Simulation summary

MnOSr₃ (Pm-3m)
functional: vdW-DF2
calculated band gap: 0.0 eV

ordered Sn₂.₅Ge₀.₅Pb₂ (Cm)
functional: r2SCAN meta-GGA
volume: 37 Å³/atom

Hf₂MoPt (P4/mmm)
functional: BEEF-vdW
elastic Debye temperature: 271.1 K

Nb₂Ta₅W (Imm2)
functional: r2SCAN meta-GGA
volume: 18 Å³/atom

CH₆F₆N₃As (R-3m)
functional: HSE06+D3(BJ)
calculated smallest direct gap: 5.550 eV

CGaTi₂ (R3m)
functional: DFT (PBEsol)
elastic Debye temperature: 622.4 K

Bi₂O₂Se (I4/mmm)
functional: MS2
calculated smallest direct gap: 1.496 eV

Au₂Cu₃ (R-3m)
functional: EAM (force field)
shear modulus (Hill average): 28.81 GPa
Young's modulus (Hill average): 80.78 GPa
elastic constant C11: 195.2 GPa
elastic constant C12: 119.0 GPa
elastic constant C13: 103.6 GPa
elastic constant C33: 191.5 GPa

SeSn (I4/mmm), cell parameters taken from PbSe
functional: DFT-LDA
median energy of the optical transitions: 2.029 eV

Al3S2 (R-3m)
functional: DFT (PBEsol)
formation energy: -0.4 eV/atom

AlNaS₄Si (I-4)
functional: RPA@r²SCAN
formation energy: -1.3 eV/atom

O₆RuSrTe (P-31c)
functional: HSE06 hybrid DFT
remark: doubtful: it includes the strain energy of another functional's geometry
energy relative to the P312 order: -0.039 meV/atom

Mg₃Se₂Te (Immm), (010) in-plane biaxial strain of +2%
functional: OFR2
mean electron effective mass: 0.27 m_e

CaAu5Si2 (Immm)
functional: OFR2
calculated band gap: 0.0 eV

Mo₃ReS₆Te₂ (Imm2), (010) in-plane biaxial strain of +0.75%
functional: r²SCAN+D3(BJ)
density of states within about 0.4 eV of the Fermi level: 0.297 states/eV per atom
energy relative to the unstrained cell: 1.281 meV/atom
mean in-plane stress, positive in tension: 1.478 GPa

C₈H₃₂N₄O₁₆P₄ (I-4)
functional: rVV10
volume: 9 Å³/atom

Ba3La6CoRu2 (P-31m)
functional: DFT (PBEsol)
bulk modulus: 22 GPa

Si₂V (I4/mmm)
functional: DFT-LDA
volume: 12 Å³/atom
lab value: Si2V (P6422): volume = 12.82 Å³/atom (diffraction)

ZrSnSSe3 (Cm), +1.6% biaxial strain in the (100) plane
functional: r²SCAN+D3(BJ)
volume: 26 Å³/atom

Mo₂Te₆V (C2/m)
functional: SevenNet-l3i5 (machine-learned potential)
remark: doubtful: it includes the strain energy of another functional's geometry
formation energy: -0.3 eV/atom

Ag₆PS₆Sb (R3)
functional: HSE06@PBE
calculated band gap: 1.7 eV

AgCu₃V₆ (Amm2), (100) in-plane biaxial strain of -1%
functional: vdW-DF2
density of states within about 0.2 eV of the Fermi level: 0.798 states/eV per atom

GaNiTa (P-62m), +2% biaxial strain in (0001), no Poisson relaxation
functional: DFT (PBEsol)
density of states within about 0.2 eV of the Fermi level: 0.516 states/eV per atom
energy relative to the unstrained cell: 13.69 meV/atom
mean in-plane stress, positive in tension: 8.069 GPa

As₂BaZn₂ (P-3m1), +2% biaxial strain in (0001), no Poisson relaxation
functional: HSE06 hybrid DFT
onset of strong absorption (10 per μm): 1.848 eV
reflectance at 589 nm: 40.93 %
refractive index at 589 nm: 4.298
extinction coefficient at 589 nm: 1.017
refractive index at 193 nm: 1.290
extinction coefficient at 193 nm: 2.346

Fe3CoPtNi7 (Pmmm), +1% biaxial strain in the (001) plane
functional: MACE-MPA-0 (machine-learned potential)
volume: 12 Å³/atom

N₆TiW₅ (P3m1)
functional: rVV10
density of states within about 0.4 eV of the Fermi level: 0.589 states/eV per atom

MnPt₂ (I4₁/amd)
functional: MACE-MPA-0 (machine-learned potential)
volume: 15 Å³/atom

AgCu₃Zn₄ (P4/mmm), ε = +1.5% along [001], all other strain components zero
functional: DFT-LDA
density of states within about 0.2 eV of the Fermi level: 0.255 states/eV per atom
energy relative to the unstrained cell: 1.736 meV/atom
uniaxial stress, positive in tension: 2.796 GPa

Al₂LaLuO₆ (P4/mmm), at 3 GPa
functional: TPSS
hole mass (harmonic mean over directions): 0.857 m_e

Pd₇Ta (I4/mmm), (110) in-plane biaxial strain of +3%
functional: SevenNet-0 (machine-learned potential)
volume: 16 Å³/atom

B₄CaO₇ (Cmcm), (001) in-plane biaxial strain of +3.6%
functional: r2SCAN meta-GGA
volume: 9 Å³/atom

CrCu₂GeSe₄ (I-42m), (001) in-plane biaxial strain of +1.5%
functional: DFT (PBEsol)
net magnetic moment: 0.5 μB/atom